First-principles data

Within rVV10, ordered ZrTeS$_{0.25}$Se$_{0.75}$ (Cm) is found to have a density ρ of 5.510 g/cc, an average nearest-neighbor distance ⟨d$_{NN}$⟩ of 2.745 Å, a lattice parameter along the a axis of 13.46 Å, a cell parameter along the b axis of 7.781 Å, a length of lattice vector c of 6.587 Å and a ⟨d$_{NN}$⟩ (Zr site, 6-fold coordination) of 2.815 Å.
ordered In$_{0.25}$Ga$_{0.5}$Al$_{0.25}$Sb (R3m) was studied in M08-HX, where its calculated direct band gap equals 2.854 eV.
scheelite-type ScVO4 (I41/a) (+0.75% biaxial strain in the (001) plane) was studied in r²SCAN, where its strain perpendicular to the (001) plane equals -0.692 %.
Within GGA-PBEsol, LaRuP (P6$_{3}$/mmc) is found to have a compression modulus of 128 GPa.
Within HSE, NbTiGe (I4/mmm) is found to have a formation enthalpy of -0.59 eV atom⁻¹.
Within PET-OMAD-S (machine-learned potential), PbSiGe$_{6}$ (I$\bar{4}$) (+2% biaxial strain in the (001) plane) is found to have a strain energy per atom of 5.067 meV/atom and a direction-averaged in-plane stress σ$_{ip}$ (positive for tension) of 1.654 GPa.
Within GGA-PBEsol, SrCu3Zn2 (P6/mmm) is found to have a room-temperature resistivity of 8.4 μΩ-cm.
Within LDA, InGa5B2N8 (R3m) (remark: doubtful: it includes the strain energy of another functional's geometry) is found to have a formation enthalpy of -0.59 eV atom⁻¹.
Within HSE, Hf$_{3}$VC$_{4}$ (Pm$\bar{3}$m) is found to have a calculated band gap of 0.00 eV.
ordered Hf$_{0.5}$Zr$_{1.5}$CN (Pmmm) was studied in GGA-PBEsol, where its DOS within ~0.2 eV of E$_{F}$ equals 0.244 states/eV per atom, its G$_{VRH}$ equals 188.8 GPa, its E$_{VRH}$ equals 455.1 GPa, its VRH Poisson's ratio equals 0.205, its aggregate compressional wave velocity V$_{P}$ equals 7.687 km s⁻¹ and its v$_{t}$ (polycrystal) equals 4.680 km s⁻¹.
Within HSE, CoAl$_{7}$ (Fm$\bar{3}$m) (remark: doubtful: a missing or small moment may come from starting with too little spin, or none) is found to have a minimum optical phonon frequency ω$_{min}$ at the Γ point (imaginary modes negative) of 77.06 cm⁻¹.
ScZnRhO$_{4}$ (Imma) was studied in GGA-PBEsol, where its reciprocal of the direction-averaged inverse hole effective mass equals 1.813 m_0, its G$_{VRH}$ equals 55.58 GPa, its E$_{VRH}$ equals 150.9 GPa, its VRH Poisson's ratio equals 0.358 and its aggregate compressional wave velocity V$_{P}$ equals 6.526 km s⁻¹.
TaNb$_{4}$W (C2/m) was studied in GGA-PBEsol, where its atomic volume equals 17.2 Å3/atom.
BaCa (Fd-3m) (on the lattice of BaSr) was studied in HSE, where its calculated band gap equals 0.00 eV.
Within HISS, Pd4AgAu3 (R-3m) is found to have a DOS within ~0.4 eV of E$_{F}$ of 0.371 states/eV per atom and a PdAg–PdAu mixing energy (R$\bar{3}$m endmembers as reference) of -12.22 meV/atom.
V2CSn (P63/mmc) (on the lattice of V2CGe) was studied in GGA-PBEsol, where its room-temperature resistivity equals 17.2 μΩ-cm.
In the lab, BaSe (Fm-3m) shows a volume of 35.94 Å³/atom (diffraction). Within PET-MAD-S 1.6 (machine-learned potential), BaSe (R3m) is found to have an atomic volume of 36.5 Å3/atom.
Within r²SCAN, Nb$_{5}$C$_{2}$N$_{3}$ (P$\bar{6}$m2) is found to have a lattice parameter along the a axis of 2.993 Å, a length of lattice vector c of 14.32 Å, a density ρ of 7.930 g/cc and an average nearest-neighbor distance ⟨d$_{NN}$⟩ of 2.232 Å.
MgTiNi$_{2}$ (Fm$\bar{3}$m) was studied in LDA, where its formation enthalpy equals -0.31 eV atom⁻¹.
SrSn$_{2}$S$_{3}$ (I4/mmm) (on the lattice of CaSn2S3) was studied in HSE (remark: doubtful: the k-mesh, or the interpolation on it, may be too coarse), where its E$_{onset}$ (α = 10 μm⁻¹) equals 0.986 eV.
Within r²SCAN, Mg$_{2}$B (R$\bar{3}$m) is found to have a DOS within ~0.2 eV of E$_{F}$ of 0.294 states/eV per atom, a direction-averaged Drude plasma frequency of 5.894 eV, a Drude ħω_p (ab-plane component) of 6.236 eV, an unscreened plasma frequency along c of 5.144 eV, an orientationally averaged ρλ figure of merit of 13.65 10⁻¹⁶ Ω m² and a resistivity–mean free path product in the basal plane of 12.64 10⁻¹⁶ Ω m².
Ca4MgAg (P4/mmm) was studied in r²SCAN, where its formation enthalpy equals -0.12 eV atom⁻¹.
Ba$_{2}$Sr$_{3}$LaCa$_{6}$ (I4mm) was studied in PET-OMat-S (machine-learned potential), where its Debye characteristic temperature from elastic data equals 155.3 K.
Within GGA-PBEsol, YBiV2O8 (I-4m2) is found to have a v$_{t}$ (polycrystal) of 2.850 km s⁻¹ and a Debye characteristic temperature from elastic data of 398.7 K.